{"formula": "C28H18N4O4S4", "sg": "P-1", "xc": "hybrid DFT (HSE06)", "calculated band gap [eV]": 1.89}
{"formula": "RbGdSe₂", "sg": "No. 194", "xc": "hybrid DFT (HSE06)", "calculated band gap [eV]": 2.79}
{"formula": "KLiPu₂O₄", "sg": "No. 63", "xc": "hybrid DFT (HSE06)", "calculated band gap [eV]": 2.27}
{"formula": "CoTiO3", "sg": "R-3", "measured": "band gap = 2.25 eV", "xc": "hybrid DFT (HSE06)", "calculated band gap [eV]": 3.67}
{"formula": "Rb2Sn2BiAs", "sg": "P3m1", "xc": "hybrid DFT (HSE06)", "calculated band gap [eV]": 0.27}
{"formula": "C₈H₁₈Cl₃O₅Pr", "sg": "No. 2", "xc": "r²SCAN+rVV10", "remark": "4f levels left out", "calculated band gap [eV]": 5.54}
{"formula": "AgAu₇Ga₂Sb₂", "sg": "No. 139", "xc": "DFT (r2SCAN)", "calculated band gap [eV]": 0.00}
{"formula": "DyNiSb", "sg": "F-43m", "measured": "band gap = 0.13 eV (quoted experiment)", "xc": "hybrid DFT (HSE06)", "remark": "4f levels left out", "calculated band gap [eV]": 0.45}
{"formula": "cadmium tin phosphide chalcopyrite", "measured": "band gap = 1.17 eV (chalcopyrite, direct, lowest interband transition A)", "xc": "hybrid DFT (HSE06)", "calculated band gap [eV]": 1.20}
{"formula": "Sr₄GaBi", "sg": "No. 15", "xc": "DFT (r2SCAN)", "calculated band gap [eV]": 0.00}
{"formula": "CrUO₄ (chromium uranate)", "sg": "No. 60", "xc": "r²SCAN+U", "calculated band gap [eV]": 1.94}
{"formula": "ordered K₀.₆Na₀.₄I", "sg": "No. 71", "xc": "hybrid DFT (HSE06)", "calculated band gap [eV]": 4.80}
{"formula": "Ca₂Al₂Sn₂O₉", "sg": "No. 60", "xc": "hybrid DFT (HSE06)", "calculated band gap [eV]": 4.84}
{"formula": "CaSc₃Ag₄", "sg": "No. 123", "xc": "DFT (r2SCAN)", "calculated band gap [eV]": 0.00}
{"formula": "La₂Pd₆SbP", "sg": "No. 59", "xc": "DFT (r2SCAN)", "calculated band gap [eV]": 0.00}
{"formula": "Nb2RuPdSn2", "sg": "I-42d", "xc": "hybrid DFT (HSE06)", "calculated band gap [eV]": 0.99}
{"formula": "YCuSe2", "sg": "P2/m", "xc": "hybrid DFT (HSE06)", "calculated band gap [eV]": 1.61}
{"formula": "Na₂CeGeTe₄", "sg": "No. 10", "xc": "r²SCAN+rVV10", "calculated band gap [eV]": 0.36}
{"formula": "BaSrLaBiO₆", "sg": "No. 7", "xc": "hybrid DFT (HSE06)", "calculated band gap [eV]": 3.72}
{"formula": "Rb₂NaMgCl₅", "sg": "No. 36", "xc": "hybrid DFT (HSE06)", "calculated band gap [eV]": 5.88}
{"formula": "C₈H₁₄O₈", "sg": "No. 2", "xc": "r²SCAN+rVV10", "calculated band gap [eV]": 5.46}
{"formula": "CaScS2F", "sg": "P4/nmm", "xc": "hybrid DFT (HSE06)", "calculated band gap [eV]": 1.02}
{"formula": "AlTeBr", "sg": "No. 14", "xc": "hybrid DFT (HSE06)", "calculated band gap [eV]": 3.62}
{"formula": "Na4Pd3RhO8", "sg": "C2/m", "xc": "DFT (r2SCAN)", "calculated band gap [eV]": 0.00}
{"formula": "Rb₂KTl₃Cl₆", "sg": "No. 12", "xc": "hybrid DFT (HSE06)", "calculated band gap [eV]": 4.60}
{"formula": "ZnFe2Cl8", "sg": "C2/m", "xc": "r²SCAN+U+rVV10", "calculated band gap [eV]": 2.56}
{"formula": "kappa-phase Zr₉Mo₄B", "xc": "DFT (r2SCAN)", "calculated band gap [eV]": 0.00}
{"formula": "Ce₂WN₄", "sg": "No. 139", "xc": "hybrid DFT (HSE06)", "calculated band gap [eV]": 0.20}
{"formula": "Cs₄Sn₃Br₁₀", "sg": "No. 139", "xc": "hybrid DFT (HSE06)", "calculated band gap [eV]": 1.13}
{"formula": "BaTm₂CoO₅", "sg": "No. 62", "xc": "r²SCAN+U", "remark": "4f levels left out", "calculated band gap [eV]": 2.93}
{"formula": "BaNd₂PdO₅", "sg": "No. 127", "xc": "hybrid DFT (HSE06)", "remark": "4f levels left out", "calculated band gap [eV]": 4.10}
{"formula": "Cs₃Ce₂AcTe₆", "sg": "No. 12", "xc": "r²SCAN+rVV10", "calculated band gap [eV]": 1.08}